First-principles data

* (100)-oriented Ge5Si surface (Imm2), 4.0 Å film with H-terminated surfaces: PBEsol distance between the slab's top and bottom atomic planes, not counting H 1.943 Å, d_min (non-H atoms only) 2.383 Å
* rock-salt strontium selenide (Fm-3m): LDA static k value 11; vs measured: static permittivity = 8.5
* ZnSiSe3 (R3c), (11-20) surface, 9.7 Å film: LDA (remark: doubtful: the cells may differ in a second way, such as a distortion that only some of them made, so their differences needn't come from the stated change) E_vac − E_VBM 5.6 eV
* CdZnO2 (P3m1): LDA (remark: doubtful: it includes the strain energy of another functional's geometry) E_form -1.3 eV atom⁻¹
* chalcopyrite zinc tin antimonide: HSE03 computed lowest direct band-gap energy E_dir 0.428 eV; vs measured: band gap = 0.4 eV
* GeHfMn (P-62m): PBEsol unit cell dimension a 6.536 Å, c-axis lattice parameter 3.767 Å, calculated density 10.94 g cm⁻³, average nearest-neighbor distance ⟨d_NN⟩ 2.560 Å, smallest interatomic separation 2.450 Å; vs measured: a = 6.699, c = 3.803 Å
* GeSi2Sn (P-4m2): PET-OMAD-S (machine-learned potential) Voigt–Reuss–Hill shear modulus 36.39 GPa, E_Hill 92.16 GPa, E_mix (ref. SiSn and SiGe, both F-43m) 28.24 meV per atom, ν_H 0.266, longitudinal wave speed c_L in a polycrystal 5.162 km/s, speed of sound (shear waves, polycrystal) 2.913 km/s
* chromium(III) oxychloride (Pmmn): rev-vdW-DF2 largest on-site spin moment 2.831 μ_B
* Al3GaO6 (R-3), gallium-site germanium (GeGa), substitution level 1/4: PBE+D3 computed widest DOS gap near the Fermi level E_F 2.977 eV, computed energy gap between occupied and unoccupied states 0.000 eV; vs measured: Al3GaO6 (alloy, R-3c): band gap = 7.88 eV (film, XPS energy-loss onset)
* CdGa4MgO8 (R3m): MACE-MPA-0 (machine-learned potential) E_form -2.0 eV atom⁻¹
* KHg2 (Imma), (110) surface, 10.8 Å film: r2SCAN separation of the film's two opposite outermost atomic planes 10.10 Å
* tantala (Cmmm), oxygen-site fluorine (FO) (site 3 of 3), substitution level 1/20: SevenNet-0 (machine-learned potential) substitution energy E_sub 0.1 eV